rutile MgF$_2$ (space group P4$_2$/mnm, No. 136) was studied in PBEsol, where its Voigt–Reuss–Hill shear modulus equals 51.94 GPa, its Young's modulus (Voigt–Reuss–Hill average) equals 133.1 GPa, its elastic stiffness c11 equals 137.2 GPa, its elastic stiffness c12 equals 91.58 GPa and its elastic stiffness c13 equals 64.31 GPa. In experiments on it, the shear modulus is 54.7 GPa, the Young's modulus is 139 GPa, the C11 is 137 GPa (tetragonal, single crystal, 298 K), the C12 is 87 GPa (tetragonal, single crystal, 298 K) and the C13 is 62 GPa (single crystal).

Within PBEsol, wakefieldite (YVO$_4$) is found to have a Voigt–Reuss–Hill shear modulus of 50.72 GPa, a Young's modulus (Voigt–Reuss–Hill average) of 135.6 GPa, an elastic stiffness c11 of 248.3 GPa, an elastic stiffness c12 of 50.75 GPa and an elastic stiffness c13 of 87.23 GPa. In experiments on it, the Young's modulus is 133 GPa, the C11 is 244.5 GPa (zircon, 300 K, ultrasonic), the C12 is 48.9 GPa and the C13 is 81.2 GPa.

B1 Mo1 W1 (space group P3m1, No. 156) was studied in PET-OMat-S (machine-learned potential), where its Voigt–Reuss–Hill shear modulus equals 123.8 GPa, its Young's modulus (Voigt–Reuss–Hill average) equals 320.8 GPa, its elastic stiffness c11 equals 428.2 GPa, its elastic stiffness c12 equals 156.4 GPa, its elastic stiffness c13 equals 183.4 GPa and its elastic stiffness c33 equals 448.5 GPa.

defect chalcopyrite CdGa$_2$Te$_4$ (space group I-4, No. 82) was studied in PET-OMAD-S (machine-learned potential), where its Voigt–Reuss–Hill shear modulus equals 17.72 GPa, its Young's modulus (Voigt–Reuss–Hill average) equals 44.20 GPa, its elastic stiffness c11 equals 42.25 GPa, its elastic stiffness c12 equals 18.06 GPa, its elastic stiffness c13 equals 24.01 GPa and its elastic stiffness c33 equals 48.52 GPa.

rock-salt PbTe (space group Fm-3m, No. 225) was studied in PBE, where its Voigt–Reuss–Hill shear modulus equals 24.18 GPa, its Young's modulus (Voigt–Reuss–Hill average) equals 60.32 GPa, its elastic stiffness c11 equals 106.4 GPa, its elastic stiffness c12 equals 6.46 GPa, its elastic stiffness c44 equals 14.17 GPa and its ν (Hill average) equals 0.247. As measured, it has a shear modulus of 23.1 GPa, a Young's modulus of 56.9 GPa, a C11 of 104 GPa (ultrasound velocity), a C12 of 7.64 GPa (altaite, 298 K), a C44 of 13.43 GPa (single crystal, 303.2 K) and a Poisson's ratio of 0.27 (cubic, 293 K, polycrystal average from single-crystal data).

OsAl2 (space group I4/mmm) was studied in PBEsol, where its Voigt–Reuss–Hill shear modulus equals 150.3 GPa, its Young's modulus (Voigt–Reuss–Hill average) equals 361.5 GPa, its elastic stiffness c11 equals 349.7 GPa, its elastic stiffness c12 equals 135.6 GPa, its elastic stiffness c13 equals 124.5 GPa and its elastic stiffness c33 equals 353.4 GPa.

Within PET-OMAD-S (machine-learned potential), B1 LiBr (at 10 GPa) is found to have a Voigt–Reuss–Hill shear modulus of 35.00 GPa, a Young's modulus (Voigt–Reuss–Hill average) of 91.18 GPa, an elastic stiffness c11 of 144.0 GPa, an elastic stiffness c12 of 43.58 GPa, an elastic stiffness c44 of 27.39 GPa and a ν (Hill average) of 0.303. When LiBr (Fm-3m) at ambient pressure is measured, the C11 is 39.4 GPa (single crystal, 298 K), the C12 is 18.8 GPa (single crystal, 298 K), the C44 is 19.3 GPa (295 K) and the Poisson's ratio is 0.256 (298 K, isotropic value quoted from compiled elastic data). When LiBr (NaCl structure, Fm-3m) at ambient pressure is measured, the Young's modulus is 37.67 GPa (polycrystal, 298 K, Voigt-Reuss-Hill average of single-crystal constants, from single-crystal elastic constants). When LiBr (rock salt, Fm-3m) at ambient pressure is measured, the shear modulus is 15.06 GPa (295 K, Hill average of single-crystal elastic constants, ultrasonic pulse).

Within SevenNet-0 (machine-learned potential), Br1 Li1 O3 (space group R3m, No. 160) is found to have a Voigt–Reuss–Hill shear modulus of 5.40 GPa, a Young's modulus (Voigt–Reuss–Hill average) of 14.66 GPa, an elastic stiffness c11 of 51.09 GPa, an elastic stiffness c12 of 28.00 GPa, an elastic stiffness c13 of 0.11 GPa and an elastic stiffness c33 of 22.60 GPa.